crystal & symmetry & system & theory & remark & result & experiment \\
\hline
NbTcB & Pmma & - & r2SCAN & - & density 9.00 g/cm³; energy above competing phases -4 meV/atom; cohesive energy 6.93 eV/atom; states at Fermi level 0.39 per eV per atom & - \\
RuTe$_{2}$ & Pa$\bar{3}$, #205 & - & r2SCAN & - & volume 22.3 Å³/atom & volume 21.75 Å³/atom (diffraction) \\
Li$_{4}$Co$_{3}$O$_{2}$(PO$_{4}$)$_{2}$ & C2, #5 & element: Li & r2SCAN+U & - & mean binding energy of the Li 4.01 eV per atom; mean voltage for removing all the Li 4.01 V; swelling with the Li, against the emptied crystal -7.6 %; energy above rivals with all the Li removed 151 meV per atom; specific energy as a cathode for Li 1008 Wh/kg & - \\
LaNi$_{2}$Ge$_{2}$ & P4/nmm, #129 & - & r2SCAN & - & formation energy -0.70 eV/atom & - \\
K$_{2}$GeCl$_{6}$ & I4/m, #87 & - & HSEsol & - & magnetic moment 0.00 μB/atom & - \\
PbSn(BO$_{3}$)$_{2}$ & R$\bar{3}$c, #167 & - & r2SCAN & - & formation energy -2.15 eV/atom & - \\
LiNi$_{3}$Ti$_{2}$O$_{9}$ & P1, #1 & - & r2SCAN+U & - & largest atomic moment 1.59 μB; magnetisation 0.24 T; lead of parallel spins over the best other order 6 meV per magnetic atom & - \\
Ca$_{2}$ScSi$_{2}$ & P4/mbm, #127 & - & r2SCAN & - & density 2.52 g/cm³; energy above competing phases 131 meV/atom; cohesive energy 4.05 eV/atom; states at Fermi level 0.04 per eV per atom & - \\
Rb2PtAs2 & Cmcm & - & r2SCAN & - & theoretical band gap 0.71 eV & - \\
HoInH & P4/mmm, #123 & - & r2SCAN & 4f moments left out & largest atomic moment 0.13 μB; magnetisation 0.11 T; size of the spin polarisation at Fermi level 5 %; lead of parallel spins over the best other order 26 meV per magnetic atom & - \\
LaRhSn$_{2}$ & Cmcm, #63 & - & PBE & - & formation energy -0.76 eV/atom & - \\
Ba$_{2}$MnSiO$_{6}$ & P2$_{1}$, #4 & - & r2SCAN+U & - & magnetic moment 0.00 μB/atom & - \\
Sr2TaO4 & I4/mmm & - & r2SCAN & - & largest atomic moment 0.22 μB; magnetisation 0.00 T; size of the spin polarisation at Fermi level 0.0 %; lead of parallel spins over the best other order -15 meV per magnetic atom & - \\
Fe6O7 & R3 & - & r2SCAN+U & - & largest atomic moment 3.99 μB; magnetisation 0.60 T; lead of parallel spins over the best other order -133 meV per magnetic atom & - \\
MnCu$_{4}$In & F$\bar{4}$3m, #216 & - & r2SCAN & - & density 8.53 g/cm³; cohesive energy 3.59 eV/atom; states at Fermi level 0.30 per eV per atom & - \\
ErMgF$_{5}$ & Immm, #71 & - & HSE06 & 4f levels left out & theoretical band gap 9.86 eV & - \\